First-principles data

| Compound | Space group | Method | Result | measured |
|---|---|---|---|---|
| Rb2MgPo2 | Ibam | r²SCAN+rVV10 | computed minimum direct band gap 2.16 eV; computed energy gap including spin-orbit interaction 1.50 eV | - |
| Mg5ZnO6 | C2/m | GW (G0W0@r²SCAN) | computed minimum direct band gap 7.17 eV; renormalisation factor Z at the valence-band maximum 0.80; quasiparticle renormalization factor Z at the CBM 0.85; computed energy gap including spin-orbit interaction 6.73 eV; computed minimum direct band gap with spin-orbit coupling 7.17 eV | - |
| SrThBr6 | Pmma | HSE | computed minimum direct band gap 3.81 eV; computed energy gap including spin-orbit interaction 3.68 eV; computed minimum direct band gap with spin-orbit coupling 3.68 eV | - |
| CsRb2TaPo4 | I-42m | HSE | computed minimum direct band gap 1.70 eV; computed energy gap including spin-orbit interaction 1.23 eV; computed minimum direct band gap with spin-orbit coupling 1.23 eV | - |
| PaOI | C2/m | HSE | computed minimum direct band gap 0.95 eV | - |
| SeI2Cl6 | C2/c | r²SCAN+rVV10 | computed minimum direct band gap 1.85 eV; computed energy gap including spin-orbit interaction 1.65 eV | - |
| Li3Co3CrO8 | C2/m | HSE | computed minimum direct band gap 1.82 eV | - |
| NaSr3FeO6 | R-3c | r²SCAN+U | computed minimum direct band gap 1.60 eV | - |
| niobium oxydiiodide | C2 | HSE | computed minimum direct band gap 1.76 eV; computed energy gap including spin-orbit interaction 1.62 eV; computed minimum direct band gap with spin-orbit coupling 1.69 eV | NbOI2 (C2): optical gap = 1.74 eV (nanostructure, 100 nm, optical absorption) |
| vacancy-ordered double perovskite potassium chlorostannate | Fm-3m | HSE | computed minimum direct band gap 3.72 eV; computed energy gap including spin-orbit interaction 3.70 eV; computed minimum direct band gap with spin-orbit coupling 3.70 eV | - |
| CsNaRuF6 | P312 | HSE | computed minimum direct band gap 2.53 eV | - |
| Ag2GeP2 | I-42d | HSE | computed minimum direct band gap 0.19 eV; computed energy gap including spin-orbit interaction 0.18 eV; computed minimum direct band gap with spin-orbit coupling 0.18 eV | - |
| LiAgF2 | C2/m | HSE | computed minimum direct band gap 5.05 eV; computed energy gap including spin-orbit interaction 3.34 eV | - |
| (O2)AuF6 | P-1 | HSE | computed minimum direct band gap 1.80 eV | - |
| Sr2ScWO6 | R-3 | HSE | computed minimum direct band gap 1.37 eV | - |
| CuMn5(PO4)6 | P1 | HSE | computed minimum direct band gap 0.95 eV | - |
| Tl2Ag2UTe4 | C2/m | r²SCAN+rVV10 | computed minimum direct band gap 0.62 eV; computed energy gap including spin-orbit interaction 0.40 eV | - |
| ordered TiBr1.5Cl1.5 | Pm | HSE | computed minimum direct band gap 2.47 eV | - |
| CsRbTl2Br8 | I-4 | r²SCAN+rVV10 | computed minimum direct band gap 2.22 eV; computed energy gap including spin-orbit interaction 2.13 eV | - |
| molybdenum sulfoselenide | P-3m1 | GW (G0W0@r²SCAN) | computed minimum direct band gap 1.90 eV; renormalisation factor Z at the valence-band maximum 0.74; quasiparticle renormalization factor Z at the CBM 0.75; computed energy gap including spin-orbit interaction 1.21 eV; computed minimum direct band gap with spin-orbit coupling 1.81 eV | MoSeS (Janus 1H monolayer, P3m1): optical gap = 1.75 eV (monolayer, 77 K, photoluminescence) |
| C8H16N2O2S2 | P21/c | HSE | computed minimum direct band gap 2.94 eV; computed energy gap including spin-orbit interaction 2.94 eV | - |
| BiCuSe2 | Pnma | HSE | computed minimum direct band gap 1.22 eV; computed energy gap including spin-orbit interaction 0.76 eV; computed minimum direct band gap with spin-orbit coupling 0.91 eV | - |
| RbCeMnSe3 | Cmcm | HSE | computed minimum direct band gap 2.98 eV | - |
| Ta3TeI4Cl3 | P3m1 | r²SCAN+rVV10 | computed minimum direct band gap 0.98 eV; computed energy gap including spin-orbit interaction 0.96 eV | - |
| Y3In2Ga3O12 garnet | - | HSE | computed minimum direct band gap 4.56 eV; computed energy gap including spin-orbit interaction 4.56 eV | Y3In2Ga3O12 (Ia-3d): band gap = 4.96 eV (powder, Cr3+-doped phosphor host) |
| BaLa2Cr2O7 | I4/mmm | HSE | computed minimum direct band gap 3.73 eV | - |
| Rb2TcO4 | Pnma | HSE | computed minimum direct band gap 1.53 eV | - |
| NaScMo2O8 | P-3m1 | r²SCAN | computed minimum direct band gap 4.11 eV | - |
| K2CaCeO4 | P2/m | r²SCAN | computed minimum direct band gap 2.56 eV | - |
| K2BaCdP2 | Pmc21 | HSE | computed minimum direct band gap 1.11 eV; computed energy gap including spin-orbit interaction 1.08 eV | - |
| C18H10N2O | P-1 | HSE | computed minimum direct band gap 2.55 eV; computed energy gap including spin-orbit interaction 2.55 eV | - |
| CsHfCl14 | P1 | HSE | computed minimum direct band gap 1.43 eV; computed energy gap including spin-orbit interaction 1.41 eV | - |